Rb2Ag2HfSe4 in C222
functional: HSE
mean atomic volume: 31 Å³ per atom

orthorhombic Pb₅STe₂Se₂ in No. 44, +0.5% uniaxial strain along [010]
functional: HSE
mean atomic volume: 31 Å³ per atom

KTaO3 in Pm-3m, started as Pm-3m
functional: r²SCAN
mean atomic volume: 13 Å³ per atom
lab value: volume = 12.69 Å³/atom (298 K, diffraction)

TaMo8 in I4/mmm, +1.5% biaxial strain in the (100) plane
functional: r²SCAN
mean atomic volume: 16 Å³ per atom

cubic Cs₂AgLaCl₆ in No. 225
functional: GGA-PBEsol
mean atomic volume: 32 Å³ per atom

Ba2LaIrO6 in C2/m
functional: r²SCAN
mean atomic volume: 16 Å³ per atom

rhombohedral CdHg₂S₂Se in No. 160, -0.75% biaxial strain in the (0001) plane
functional: HSE
mean atomic volume: 27 Å³ per atom

cubic TaPt₃ in No. 225
functional: PBEsol+SOC
mean atomic volume: 16 Å³ per atom
lab value: TaPt3 (Pmmn): volume = 15.39 Å³/atom (diffraction)

orthorhombic Ag₅Si in No. 38, +1% uniaxial strain along [100]
functional: GGA-PBEsol
mean atomic volume: 16 Å³ per atom

orthorhombic MnFe in No. 65
functional: PET-OMat-S (machine-learned potential)
mean atomic volume: 11 Å³ per atom

monoclinic Zr₂Hf₂S₇Se in No. 8
functional: PET-OMat-S+D3(BJ) (machine-learned potential)
mean atomic volume: 23 Å³ per atom

tetragonal NbAsO₅ in No. 129
functional: MS1
mean atomic volume: 13 Å³ per atom

trigonal MoCoGaC in No. 164
functional: HISS
mean atomic volume: 11 Å³ per atom

wurtzite-derived beta-CuGaO₂, -0.8% biaxial strain in the (010) plane
functional: r²SCAN
mean atomic volume: 12 Å³ per atom
lab value: unstrained CuGaO2 (Pna21): volume = 11.90 Å³/atom (293 K, diffraction)

orthorhombic LaIrGe₂ in No. 63
functional: HSE
mean atomic volume: 21 Å³ per atom

rhombohedral Sc₂Rh₄ZnGe in No. 166
functional: PET-OMat-S (machine-learned potential)
mean atomic volume: 15 Å³ per atom

orthorhombic CH₄N₂O in No. 62, at 6 GPa
functional: rVV10
mean atomic volume: 7 Å³ per atom

YPdAl5 in P4/mmm
functional: HSE
mean atomic volume: 18 Å³ per atom

monoclinic Pb₄S₃Te in No. 12, +0.75% uniaxial strain along [100]
functional: GGA-PBEsol
mean atomic volume: 28 Å³ per atom

hexagonal ScCuPb in No. 189, +1.6% biaxial strain in the (10-10) plane
functional: GGA-PBEsol
mean atomic volume: 20 Å³ per atom

trigonal RbAlSe₂O₈ in No. 164, at 8 GPa
functional: r²SCAN
mean atomic volume: 13 Å³ per atom

Mg7Sn in P-6m2
functional: r²SCAN
mean atomic volume: 22 Å³ per atom

trigonal HgZn₂S₂Te in No. 156
functional: r²SCAN
mean atomic volume: 24 Å³ per atom

Heusler MnCo₂Ge, +1.5% biaxial strain in the (001) plane
functional: HSE
mean atomic volume: 12 Å³ per atom